Compound & Symmetry & Case & Theory & Remark & Result & experimental value \\
\hline
Ge1 O8 Sc4 & C2/m & - & r²SCAN & - & volume 11.9 Å³/atom & - \\
Ga2 Ge1 O8 Sc2 & C2/m & neutral Ge on the Ga site, 26-atom cell, from the pure elements & GGA-PBEsol & - & defect formation energy 2.28 eV & - \\
LaIrAl & P-62m & - & r²SCAN & - & energy of formation -0.88 eV/atom & - \\
Ga1 N1 Ti2(11-20) & R3m & 4.4 Å film & HISS & - & density of states within about 0.2 eV of the Fermi level 0.232 states/eV per atom & - \\
ordered SnS0.75SeTe0.25 & R3m & neutral Se self-interstitial, 24-atom cell, from the pure elements & GGA-PBEsol & - & defect formation energy 0.68 eV & - \\
Au1 Ta8(110) & I4/mmm & 6.8 Å film & EAM (force field) & - & surface energy 2.14 J/m2 & - \\
rock-salt GaN & - & Sc at the Ga position, 1 in 16 & r²SCAN & - & lattice constant a 4.237 Å; mean distance from the doped site to its 6 nearest neighbours 2.184 Å; change in volume per atom 1.461 % & - \\
PdWP2 & P63/mmc & - & r²SCAN & doubtful & density of states within about 0.2 eV of the Fermi level 0.249 states/eV per atom & - \\
zircon-type ScVO4 & I41/amd & Te substituting for V, 1 in 8 & optB88-vdW+U & - & calculated widest gap near the Fermi level 1.981 eV; calculated gap between filled and empty levels 0.454 eV & undoped ScVO4 (I41/amd): optical gap = 3.49 eV (77 K, lowest band of the luminescence excitation spectrum) \\
Br1 I1 S2 Zr1 & P-1 & ultrathin sheet, 1 layer & PET-OMAD-S+D3(BJ) (machine-learned potential) & - & cleavage energy 0.42 J/m2 & - \\
FePt2Au3 & Cm & - & GGA-PBEsol & - & energy of formation 0.03 eV/atom & - \\
PbSe2 & I4/mcm & - & DFT-LDA & - & calculated gap between filled and empty levels 0.000 eV & - \\
ordered CdS0.5Se0.5(100) & Pmmn & 7.8 Å film & r2SCAN+D3(BJ)-ATM & - & ionization energy 5.31 eV & - \\
LiCrSe2 & - & (11-20) film, about 7 Å thick ({110} on the underlying cubic axes), with Na for the outermost Li & GGA-PBEsol & - & work function 3.99 eV & - \\
ordered CuSbSe0.5S0.5Te & P2/m & - & r2SCAN+D3(BJ) & doubtful: it includes the strain energy of another functional's geometry & energy of formation -0.11 eV/atom & - \\
Mn2Fe & C2/m & (100) surface, 13.0 Å film & GGA-PBEsol & doubtful & net moment 0.07 μB/atom & - \\
In1 Pd3 & Pmmn & - & r²SCAN & - & density of states within about 0.4 eV of the Fermi level 0.442 states/eV per atom & - \\
S2 Sn1 Te2 Zr1 & C2/m & - & r2SCAN+D3(BJ) & - & density of states within about 0.4 eV of the Fermi level 0.213 states/eV per atom & - \\
Al2 Ir3 Mo1(110) & P4/mmm & 4.1 Å film & DFT-LDA & doubtful: it includes the strain energy of another functional's geometry & surface energy 2.98 J/m2 & - \\
La2 Pt1 Se1 & P63/mmc & neutral Pt on the Se site, 32-atom cell & rev-vdW-DF2 & - & density of states within about 0.4 eV of the Fermi level 0.678 states/eV per atom & - \\
Se3 V2 & C2/m & neutral Se vacancy (site 1 of 3), 30-atom cell & rVV10 & - & density of states within about 0.4 eV of the Fermi level 0.610 states/eV per atom; spin polarisation near the Fermi level 1.29 %; net spin moment of the cell 0.118 μB; largest spin moment on one atom 0.523 μB & - \\
ZrCuAl & P-6m2 & (11-20) surface, 4.2 Å film & HSE & doubtful: it includes the strain energy of another functional's geometry & surface energy 1.84 J/m2 & - \\
In1 Pt4 & C2/c & Cd at the In position, 1 in 6 & HSE & - & substitution energy 0.84 eV & - \\
Al4 Cu5 Ni1 & Cm & - & GGA-PBEsol & - & bulk modulus 135 GPa & - \\
Co3 Ga1 Zr8 & P422 & - & MACE-MPA-0 (machine-learned potential) & - & volume 19.0 Å³/atom & - \\
spinel Mg2GeO4 & - & Cu at the Ge position, 1 in 8 & BEEF-vdW & - & net spin moment of the cell 3 μB; largest spin moment on one atom 0.993 μB & - \\
C1 Mg1 Ti2 & R-3m & N at the C position, 1 in 7 & r²SCAN & - & lattice constant a 3.082 Å; lattice constant c 22.22 Å; mean distance from the doped site to its 6 nearest neighbours 2.088 Å; change in volume per atom -0.765 % & - \\
Ni3 S2(0001) & R32 & 7.0 Å film & r²SCAN & - & work function 5.37 eV & - \\
Ga5P4As & I-4m2 & (100) surface, 7.8 Å film & vdW-DF3-opt2 & doubtful: it includes the strain energy of another functional's geometry & surface energy 0.90 J/m2 & - \\
MnCo2Al & Fm-3m & Zr substituting for Co, 1 in 16 & r²SCAN & - & spin polarisation near the Fermi level 1.09 %; net spin moment of the cell 38.06 μB; largest spin moment on one atom 3.153 μB & - \\
Al1 B1 N1 P1(11-20) & P3m1 & 9.5 Å film & PET-OMat-S+D3(BJ) (machine-learned potential) & - & surface energy 1.66 J/m2 & - \\
Mg5 Pt1 Zn4 & P4/mmm & - & rev-vdW-DF2 & - & density of states within about 0.4 eV of the Fermi level 0.292 states/eV per atom & - \\